Simulation summary

Compound  Symmetry  Theory  Result  experimental value
Cu2TaAl  Cm  r2SCAN  volumetric mass density 10.13 g cm⁻³; E_hull (compound itself excluded from the hull) 93 meV atom⁻¹; atomisation energy per atom 4.99 eV atom⁻¹; electronic DOS g(E_F) 0.50 per eV per atom  -
Ca3Sc2Si3O12 garnet  -  DD-r²SCANH  DD-r2SCANH minimum direct gap minus fundamental gap 0.00 eV  -
Al1 Cd1 Sb1 Se1 (01-18)  No. 160  r²SCAN+rVV10  surface energy γ 0.64 J m⁻²  -
As2 O5  No. 52  r2SCAN  atomic volume 13.9 Å3/atom  As2 O5 (P212121): volume 12.07 Å³/atom (diffraction)